Simulation summary

When the (11-20) face of GeSi<sub>3</sub>C<sub>3</sub>Sn [R3m] (thickness t = 5.0 Å) is calculated with PBEsol, the calculated bandgap is 0.00 eV. We ran RPBE on In<sub>4</sub>AlGaAs<sub>6</sub> [Cm] and found that its m<sub>e</sub>* is 0.03 m_e. We ran r²SCAN+rVV10 on WSTe [R3m] (remark: doubtful: it includes the strain energy of another functional's geometry) and found that its ΔE<sub>f</sub> is -0.45 eV/atom. We ran AM05 on the (100) face of HfZrN [Cmmm] (thickness t = 7.5 Å) (remark: doubtful: it includes the strain energy of another functional's geometry) and found that its surface formation energy is 2.42 J m-2. We ran MACE-MPA-0 (machine-learned potential) on Mn<sub>4</sub>CoNiCu<sub>2</sub>Sb<sub>4</sub> [I-42m] and found that its Voigt–Reuss–Hill shear modulus is 42.03 GPa, its isotropic Young's modulus in the Voigt–Reuss–Hill (VRH) scheme is 107.8 GPa, its highest Gamma-point phonon wavenumber of the calculated cell is 220.2 1/cm and its energy relative to the composition-weighted average of Mn<sub>2</sub>CoCuSb<sub>2</sub> and Mn<sub>2</sub>NiCuSb<sub>2</sub> in their P-4m2 forms is -2.180 meV per atom. We ran LDA on MgCd<sub>2</sub>ZnTeS<sub>3</sub> [P1] (remark: doubtful: it includes the strain energy of another functional's geometry) and found that its energy relative to the composition-weighted average of MgCd<sub>2</sub>ZnTe<sub>4</sub> and MgCd<sub>2</sub>ZnS<sub>4</sub> in their I-4 forms is 28.42 meV per atom. When the (100) surface of BAlN2 [Pmn21] (4.2 Å film) is calculated with PBE (remark: doubtful: it includes the strain energy of another functional's geometry), the surface formation energy is 1.32 J m-2. We ran HSE06@PBE on Zr<sub>Sn</sub> (next to 5 S and 1 Se) in a sheet of Sn<sub>2</sub>S<sub>3</sub>Se (sublattice concentration 1/12) and found that its valence band maximum below the vacuum level is 6.65 eV. When the (111) surface of Sr2FeH6 [Fm-3m] (12.9 Å film) is calculated with PBE (remark: doubtful), the calculated bandgap is 1.14 eV. Experiment gives bulk HfO2 (monoclinic, P21/c) a band gap of 5.7 eV. We ran HSE06@PBE on the (001) face of monoclinic hafnium dioxide [P2<sub>1</sub>/c] (thickness t = 5.2 Å) and found that its calculated bandgap is 6.16 eV. We ran PBEsol on S substituting for N in NaLiAsPN4 [I-4] (1 in 16) and found that its ΔE<sub>sub</sub> is 1.84 eV. When the (11-20) face of CSi<sub>2</sub> [P3m1] (thickness t = 8.0 Å) is calculated with PBEsol, the average distance from each atom to its closest neighbor is 1.944 Å, the distance between the top and bottom atomic planes of the slab is 7.827 Å and the minimum interatomic distance is 1.794 Å. When CoCuAl<sub>2</sub> [Pmn2<sub>1</sub>] is calculated with PBEsol, the volume per atom is 12.2 Å³ per atom. We ran PBE+D3(BJ) on neutral O<sub>i</sub> in InTe (indium(II) telluride) [P6<sub>3</sub>/mmc] (simulation box of 32 atoms) and found that its greatest distance moved by any host atom is 0.803 Å. When bulk NbC (NaCl type, Fm-3m) is measured, the band gap is 0 eV (a metal, no gap). When the (110) surface of rock-salt NbC [Fm-3m] (11.0 Å film) is calculated with WC, the calculated bandgap is 0.00 eV. We ran PBEsol on a neutral C interstitial in Ta [Im-3m] (32-atom cell, from the pure elements) and found that its energy of formation is -0.88 eV. We ran PBEsol on the (110) face of L10 NiFe (thickness t = 7.0 Å) and found that its surface formation energy is 2.76 J m-2. When Mg<sub>4</sub>Te<sub>3</sub>S [Pm-3m] is calculated with PET-OMAD-S (machine-learned potential), the Voigt–Reuss–Hill shear modulus is 34.51 GPa, the isotropic Young's modulus in the Voigt–Reuss–Hill (VRH) scheme is 86.58 GPa, the highest Gamma-point phonon wavenumber of the calculated cell is 225.9 1/cm, the Hill-averaged Poisson ratio is 0.255, the isotropic aggregate V<sub>P</sub> is 4.845 km s⁻¹ and the aggregate shear-wave velocity V<sub>S</sub> is 2.780 km s⁻¹. We ran PBE+D4 on a sheet of CuAlAsI [R3m] (1 layer) (remark: doubtful) and found that its electron work function is 4.15 eV. We ran RPBE on the (010) face of WSiGe [Cmmm] (thickness t = 4.0 Å) (remark: doubtful: it includes the strain energy of another functional's geometry) and found that its surface formation energy is 1.62 J m-2. When Ir substituting for Pt in CoPtNi [P3m1] (1 in 9) is calculated with PBE, the density of states within about 0.4 eV of the Fermi energy is 1.202 states/eV per atom, the near-E<sub>F</sub> spin polarization is -64.13 %, the total spin magnetic moment of the cell is 24.96 μ_B and the maximum local spin moment is 1.902 μ_B. When MgGeN2 [P3m1] (under -0.5% of biaxial strain in the (0001) plane (on the ordered crystal's own axes)) is calculated with PBE, the unit-cell edge length a is 3.228 Å and the lattice constant c is 5.422 Å. When the (100) surface of FeAlF5 [Immm] (9.0 Å film) is calculated with PBEsol, the valence band maximum below the vacuum level is 4.42 eV. As measured, C (P63/mmc) has a band gap of 0.0 eV (film, 1 layer, electrical transport in field-effect transistors). We ran rVV10 on an atomically thin sheet of graphite (carbon) [P6<sub>3</sub>/mmc] (number of layers: 3) and found that its calculated bandgap is 0.00 eV.